Calculations on Sr<sub>3</sub>Sb<sub>2</sub>O<sub>8</sub> (R-3m) with DFT (r2SCAN) yield a V/N of 16 Å3/atom. With r²SCAN+rVV10, we obtain for AuNa<sub>2</sub>Sb<sub>2</sub> (Cmcm) a V/N of 27 Å3/atom. Calculations on YTaAs<sub>2</sub>O<sub>12</sub>Se (Cc) with DFT (r2SCAN) yield a V/N of 17 Å3/atom. With DFT (r2SCAN), we obtain for ZnLa<sub>3</sub>N (Pnma) a V/N of 26 Å3/atom. With r²SCAN+rVV10, we obtain for SnIn<sub>2</sub>ZnP<sub>4</sub> (I-4) a V/N of 24 Å3/atom. Calculations on Ti<sub>3</sub>Zr<sub>5</sub>Pb<sub>8</sub>O<sub>24</sub> (I4mm) (spin polarization neglected) with r²SCANh yield a V/N of 14 Å3/atom. With DFT (r2SCAN), we obtain for NiBaTeO<sub>6</sub> (P312) a V/N of 14 Å3/atom. With r²SCAN+rVV10, we obtain for wurtzite-derived Mg<sub>2</sub>PN<sub>3</sub> a V/N of 11 Å3/atom. As measured, it has a volume of 10.87 Å³/atom (diffraction). Calculations on Ir (Pm-3m) (no spin) with DFT (r2SCAN) yield a V/N of 14 Å3/atom. Measurements on Ir (Fm-3m) find a volume of 14.15 Å³/atom (diffraction). With DFT (r2SCAN), we obtain for Zr<sub>5</sub>Sb<sub>4</sub> (P6<sub>3</sub>/mcm) a V/N of 22 Å3/atom. Calculations on L12 Pd<sub>3</sub>V with DFT (r2SCAN) yield a V/N of 15 Å3/atom. Measurements on Pd3V (I4/mmm) find a volume of 14.34 Å³/atom (diffraction). With DFT (r2SCAN), we obtain for IrAc<sub>2</sub> (Pnma) a V/N of 38 Å3/atom. With r²SCAN+rVV10, we obtain for W<sub>2</sub>N (P6<sub>3</sub>/mmc) a V/N of 12 Å3/atom. Calculations on BiIn<sub>2</sub>Te (R-3m) with r²SCAN+rVV10 yield a V/N of 30 Å3/atom. Calculations on PtSrGe<sub>3</sub> (I4mm) with DFT (r2SCAN) yield a V/N of 21 Å3/atom. Calculations on CaSnSiO5 (C2/c) with hybrid DFT (HSE06) yield a V/N of 12 Å3/atom. Measurements on CaSnSiO5 (C2/c) find a volume of 12.17 Å³/atom (diffraction). With DFT (r2SCAN), we obtain for PtCaSi<sub>3</sub> (I4mm) a V/N of 18 Å3/atom. With r²SCAN+rVV10, we obtain for GaCd<sub>2</sub>AgTe<sub>2</sub>S<sub>2</sub> (Cm) a V/N of 29 Å3/atom. With DFT (r2SCAN), we obtain for Sc<sub>4</sub>NaS<sub>5</sub> (Immm) a V/N of 18 Å3/atom. Calculations on monoclinic La<sub>2</sub>SiO<sub>5</sub> with hybrid DFT (HSE06) yield a V/N of 15 Å3/atom. Calculations on γ-AlTi with DFT (r2SCAN) yield a V/N of 16 Å3/atom. Calculations on B2 CoHf (Pm-3m) (spin polarization neglected) with DFT (r2SCAN) yield a V/N of 15 Å3/atom. In the lab, CoHf (Pm-3m) shows a volume of 15.84 Å³/atom (diffraction). With DFT (r2SCAN), we obtain for ZrCs<sub>4</sub>Te<sub>4</sub> (C2/c) a V/N of 52 Å3/atom. With DFT (r2SCAN), we obtain for Pb<sub>3</sub>As<sub>2</sub>O<sub>8</sub> (P2<sub>1</sub>/c) a V/N of 15 Å3/atom. Experimentally, Pb3As2O8 (P21/c) has a volume of 15.04 Å³/atom (diffraction). With DFT (r2SCAN), we obtain for CaV3O6 (P42/nmc) a V/N of 10 Å3/atom. Calculations on ZnHg<sub>2</sub>MgSe<sub>4</sub> (I-4) with r²SCAN+rVV10 yield a V/N of 26 Å3/atom. With DFT-PBEsol, we obtain for Rh<sub>3</sub>LaB<sub>2</sub> (P6/mmm) a V/N of 13 Å3/atom. In experiments on it, the volume is 13.63 Å³/atom (diffraction). With r²SCAN+rVV10, we obtain for smirnite (Bi<sub>2</sub>O<sub>5</sub>Te) a V/N of 16 Å3/atom. Measurements on Bi2O5Te (Aem2) find a volume of 16.48 Å³/atom (diffraction). Calculations on Ti<sub>8</sub>Ca<sub>3</sub>SrF<sub>40</sub> (Cm) with PBE0 yield a V/N of 16 Å3/atom. Calculations on Ga<sub>4</sub>Sb<sub>3</sub>N (P-43m) with DFT (r2SCAN) yield a V/N of 24 Å3/atom. With DFT (r2SCAN), we obtain for CrHfSi (Pnma) (spin polarization neglected) a V/N of 15 Å3/atom. With r²SCAN+rVV10, we obtain for Pt3Sb4Se2 (P31m) a V/N of 22 Å3/atom.